Computed values

Crystal & Space group & Case & Functional & Result & experiment \\
\hline
VCrS₃ & P2₁/m, monoclinic & - & HSE & calculated lowest direct bandgap 1.40 eV & - \\
In₂ZnAg₂S₅ & Cm, monoclinic & - & GW (G₀W₀@r²SCAN) & calculated lowest direct bandgap 1.51 eV; calculated Eg^SOC 1.50 eV; calculated direct gap Eg,dir with spin-orbit coupling included 1.50 eV & - \\
CuCsS₆ & P1̄, triclinic & structure from r2SCAN with the rVV10 vdW correction & G₀W₀@PBE & calculated lowest direct bandgap 2.31 eV & band gap 2.2 eV \\
KCu4AsS4 & P21 & on the r2SCAN structure & G₀W₀@r²SCAN, plus r²SCAN's shift by spin-orbit coupling & calculated lowest direct bandgap 2.22 eV & - \\
magnesium metavanadate (MgV₂O₆) & C2/c, monoclinic & - & GW (G₀W₀@r²SCAN) & calculated lowest direct bandgap 5.05 eV & - \\
K3Cu3Th2S7 & Cmcm & on the r2SCAN structure & HLE17 & calculated lowest direct bandgap 1.84 eV & optical gap 2.49 eV (at an unstated temperature, by optical spectroscopy) \\
titanium(III) fluoride (TiF₃) & Cmmm, orthorhombic & - & GW (G₀W₀@r²SCAN) & calculated lowest direct bandgap 2.31 eV; calculated Eg^SOC 2.28 eV; quasi-particle pole strength at the valence band top 0.56; quasi-particle pole strength at the conduction band bottom 0.61 & - \\
CuLa₃O₂S₃ & Pnma, orthorhombic & geometry optimized with r2SCAN & G₀W₀@r²SCAN, plus r²SCAN's shift by spin-orbit coupling & calculated lowest direct bandgap 2.06 eV & - \\
AlHg₂AgSe₄ & I4̄2m, tetragonal & - & GW (G₀W₀@r²SCAN) & calculated lowest direct bandgap 1.10 eV; calculated Eg^SOC 1.05 eV; calculated direct gap Eg,dir with spin-orbit coupling included 1.05 eV & - \\
NiTaBaS₃ & P2₁/m, monoclinic & - & HSE & calculated lowest direct bandgap 0.73 eV; calculated Eg^SOC 0.68 eV; calculated direct gap Eg,dir with spin-orbit coupling included 0.71 eV & - \\
sulvanite-type copper niobium sulfide & - & geometry optimized with r2SCAN & G₀W₀@HSE06 & calculated lowest direct bandgap 3.51 eV & - \\
CuY₂KS₄ & Cmcm, orthorhombic & - & GW (G₀W₀@r²SCAN) & calculated lowest direct bandgap 2.46 eV; calculated Eg^SOC 2.36 eV; calculated direct gap Eg,dir with spin-orbit coupling included 2.45 eV & - \\
BiRa₂F₈ & Imm2, orthorhombic & - & HSE & calculated lowest direct bandgap 1.58 eV; calculated Eg^SOC 1.47 eV & - \\
skutterudite iridium triantimonide & - & geometry optimized with r2SCAN & G₀W₀@HSE06 & calculated lowest direct bandgap 0.62 eV & - \\
La3CuGeSe7 & P63 & - & GW (G₀W₀@r²SCAN) & calculated lowest direct bandgap 2.42 eV; quasi-particle pole strength at the valence band top 0.75; quasi-particle pole strength at the conduction band bottom 0.78; calculated Eg^SOC 2.30 eV; calculated direct gap Eg,dir with spin-orbit coupling included 2.36 eV & band gap 2.0 eV (hexagonal, approximate value) \\
Cu₂Cs₃I₅ & Pnma, orthorhombic & structure from r2SCAN with the rVV10 vdW correction & G₀W₀@r²SCAN & calculated lowest direct bandgap 4.61 eV & band gap 3.8 eV (single crystal) \\
ZrInCuS₃ & Cmcm, orthorhombic & - & GW (G₀W₀@r²SCAN) & calculated lowest direct bandgap 1.36 eV; quasi-particle pole strength at the valence band top 0.72; quasi-particle pole strength at the conduction band bottom 0.74; calculated Eg^SOC 1.34 eV; calculated direct gap Eg,dir with spin-orbit coupling included 1.36 eV & - \\
Ruddlesden-Popper distrontium titanate & I4/mmm, tetragonal & geometry optimized with r2SCAN & G₀W₀@HSE06 & calculated lowest direct bandgap 4.44 eV & - \\
LaFeAsO & P4/nmm & - & HSE & calculated lowest direct bandgap 1.32 eV & - \\
stephanite (Ag₅SbS₄) & - & geometry optimized with r2SCAN & G₀W₀@r²SCAN, plus r²SCAN's shift by spin-orbit coupling & calculated lowest direct bandgap 1.59 eV & band gap 1.6 eV (stephanite) \\
silver(I) molybdate (Ag₂MoO₄) & Fd3̄m, cubic & - & GW (G₀W₀@r²SCAN) & calculated lowest direct bandgap 3.92 eV; calculated Eg^SOC 3.84 eV; calculated direct gap Eg,dir with spin-orbit coupling included 3.84 eV & optical gap 3.38 eV (the highest of five samples, the lowest being 3.30 eV, at an unstated temperature, by diffuse reflectance, on a powder) \\
Cs3U2S7 & C2/m & - & r²SCAN+rVV10 & calculated lowest direct bandgap 0.72 eV & - \\
NiBaO₂ & Cmcm, orthorhombic & - & GW (G₀W₀@r²SCAN) & calculated lowest direct bandgap 1.99 eV; quasi-particle pole strength at the valence band top 0.67; quasi-particle pole strength at the conduction band bottom 0.69; calculated Eg^SOC 1.99 eV; calculated direct gap Eg,dir with spin-orbit coupling included 1.99 eV & - \\
PuNp₂Sr₃N₆ & C2/m, monoclinic & - & HSE & calculated lowest direct bandgap 0.76 eV & - \\
Ag₅LaBa₂S₆ & C2/m, monoclinic & - & GW (G₀W₀@r²SCAN) & calculated lowest direct bandgap 2.71 eV; calculated Eg^SOC 2.66 eV; calculated direct gap Eg,dir with spin-orbit coupling included 2.70 eV & - \\
ilmenite-type VCuO₃ & R3̄, rhombohedral & - & GW (G₀W₀@r²SCAN) & calculated lowest direct bandgap 0.77 eV; quasi-particle pole strength at the valence band top 0.55; quasi-particle pole strength at the conduction band bottom 0.62; calculated Eg^SOC 0.74 eV; calculated direct gap Eg,dir with spin-orbit coupling included 0.77 eV & - \\
C₁₃H₉N₄S₃ & P1̄, triclinic & - & HSE & calculated lowest direct bandgap 1.10 eV & - \\
bowieite (rhodium sesquisulfide) & - & geometry optimized with r2SCAN & G₀W₀@PBE & calculated lowest direct bandgap 0.64 eV & band gap 0.8 eV (orthorhombic, thermal gap) \\
chalcopyrite AgGaSe2 & I-42d & on the r2SCAN structure & G₀W₀@r²SCAN, plus r²SCAN's shift by spin-orbit coupling & calculated lowest direct bandgap 1.63 eV & band gap 1.83 eV (direct) \\
MnOF₂ & P2₁/c, monoclinic & - & HSE & calculated lowest direct bandgap 1.98 eV & - \\
Ni₄TiHf₂Sb₄ & I4̄2m, tetragonal & - & GW (G₀W₀@r²SCAN) & calculated lowest direct bandgap 1.04 eV; quasi-particle pole strength at the valence band top 0.75; quasi-particle pole strength at the conduction band bottom 0.72; calculated Eg^SOC 0.80 eV; calculated direct gap Eg,dir with spin-orbit coupling included 1.04 eV & - \\
KLuFeS3 & Cm & - & HSE & calculated lowest direct bandgap 1.87 eV & - \\